| compound | symmetry | case | expt. | functional | remark | result |
|---|---|---|---|---|---|---|
| Zr2CrTiMn2 | Cmcm | - | - | DFT-HSE06 | - | computed band gap 0.00 eV |
| Ti2Ni | - | (101) film, about 14 Å thick ({310} on the underlying cubic axes), with Nb for the outermost Ti | - | DFT-HSE06 | - | work function 3.50 eV |
| SnIn8 | I4/mmm | (110) surface, t_film = 6.8 Å | - | DFT-r2SCAN | doubtful | density of states within about 0.2 eV of the Fermi level 0.350 states/eV per atom |
| AuAgCs6O2 | P-6m2 | - | - | vdW-DF-cx | - | computed band gap 1.43 eV |
| TeO3 | P6322 | Nb substituting for Te, 1 in 12 | undoped TeO3 (R-3c): optical gap 3.1 eV (at an unstated temperature, by diffuse reflectance) | DFT-r2SCAN | - | computed widest gap near the Fermi level 1.097 eV; computed gap between filled and empty levels 0.000 eV |
| Ti3Ru | Fm-3m | - | - | DFT-PBEsol | - | energy of formation -0.29 eV/atom |
| ZnSrOTe | P21 | Cd_{Zn} defect, 1/8 substitution | - | DFT-r2SCAN | - | computed widest gap near the Fermi level 2.293 eV; computed gap between filled and empty levels 2.293 eV |
| SnTi2N | - | thin film exposing the (11-20) face, around 8 Å in thickness, indices relative to the ordered structure's axes | - | DFT-HSE06 | - | computed band gap 0.00 eV |